Simulation summary

PBE run on CdZnSSe [P3m1, no. 156], Bi_Se (next to 3 Cd and 1 Zn), sublattice concentration 1/8 finished: lattice parameter a = 4.101 Å, cell parameter along the c axis = 13.86 Å, avg. dopant–NN distance (4 neighbors) = 2.777 Å, atomic volume change ΔΩ/Ω0 = 1.557 %
PBEsol run on α-Ga2O3, Si_Ga, sublattice concentration 1/16 finished: lattice parameter a = 5.009 Å, cell parameter along the c axis = 13.48 Å, avg. dopant–NN distance (6 neighbors) = 1.838 Å, atomic volume change ΔΩ/Ω0 = 0.288 %
r²SCAN run on GaAlNAs(11-20) [P3m1, no. 156], 7.2 Å thick film finished: E_surf = 0.1 J m⁻²
HSEsol run on Zn5S3SeTe(010) [Imm2, no. 44], 3.9 Å thick film finished: VBM depth below vacuum = 5.7 eV
PBEsol run on GaAlN2(11-20) [P3m1, no. 156], 4.7 Å thick film finished: VBM depth below vacuum = 5.5 eV
PET-OMAD-S (machine-learned potential) run on Ru2GeSi [Pmn2_1, no. 31] finished: lowest zone-center optical phonon frequency (negative if imaginary) = 121.2 cm^-1
MACE-MPA-0 (machine-learned potential) run on LiGaGe [P6_3mc, no. 186] finished: formation energy = -0.3 eV atom⁻¹
PBE run on Al3GaO6 [R-3, no. 148], V_Ga⁰, 40-atom supercell, referenced to the pure elements finished: formation energy = 8.6 eV
LDA run on Mo2RuN3 [Cc, no. 9] finished: density of electronic states g(E) within roughly 0.4 eV on either side of the Fermi level = 0.509 states/eV per atom
MS2 run on Tl2VCS [P-6m2, no. 187] finished: density of electronic states g(E) within roughly 0.4 eV on either side of the Fermi level = 0.182 states/eV per atom, spin polarisation in the vicinity of the Fermi level = 19.13 %, highest spin magnetic moment among all atomic sites = 1.333 μ_B
revPBE+D3(BJ) run on InGa5Al2P8 [I-4] finished: hole eff. mass (directional harmonic avg.) = 0.259 mₑ
PBE run on TaMoCN(11-20) [P3m1, no. 156], 5.9 Å thick film finished: ⟨dNN⟩ = 2.073 Å, vertical distance between the film's topmost and bottommost nuclei = 4.189 Å, minimum nearest-neighbour distance = 2.023 Å
PBEsol run on Si2CGe [Pmn21], (100) surface, 8.4 Å film finished: theoretical bandgap energy = 0.3 eV
r2SCAN+rVV10 run on Ni2Cu3(100) [C2/m, no. 12], 7.2 Å thick film (remark: doubtful: it includes the strain energy of another functional's geometry) finished: E_surf = 2.6 J m⁻²
MACE-MPA-0 (machine-learned potential) run on InGaSb2 [Cm, no. 8] finished: formation energy = 0.0 eV atom⁻¹
LDA run on β-InSe, two-dimensional crystal, 2 monolayers finished: theoretical bandgap energy = 0.9 eV [measured: bulk InSe (P63/mmc): band gap = 1.27 eV (300 K, optical absorption)]